Ti8GeBi2 in C2/m by DFT-r2SCAN → mean atomic volume 18.1 Å^3/atom
Hf2Co2Ir2ZnAl in P-4m2 by DFT-r2SCAN → mean atomic volume 14.7 Å^3/atom
CoAl2Br8 in C2/m by r²SCAN+U+rVV10 → mean atomic volume 29.9 Å^3/atom
Ba2Pt4AgGe3 in P-4m2 by DFT-r2SCAN → mean atomic volume 21.3 Å^3/atom
TlLa5S8 in I-4 by DFT-r2SCAN → mean atomic volume 24.7 Å^3/atom
K2LaAcTe4 in P2/m by r²SCAN+rVV10 → mean atomic volume 39.6 Å^3/atom
Mn2VGa in Fm-3m by DFT-r2SCAN → mean atomic volume 13.8 Å^3/atom [lab value: volume = 14.15 Å³/atom (diffraction)]
La3SnAs in Pnma by r²SCAN+rVV10 → mean atomic volume 32.0 Å^3/atom
Sr3Mg3Ag2 in Pnma by DFT-r2SCAN → mean atomic volume 30.8 Å^3/atom
BaYAuS3 in Cmcm by DFT-r2SCAN → mean atomic volume 24.3 Å^3/atom
Sr2Mg16In in R3m by DFT-r2SCAN → mean atomic volume 25.6 Å^3/atom
Ca4IrPd in C2/c by DFT-r2SCAN → mean atomic volume 27.3 Å^3/atom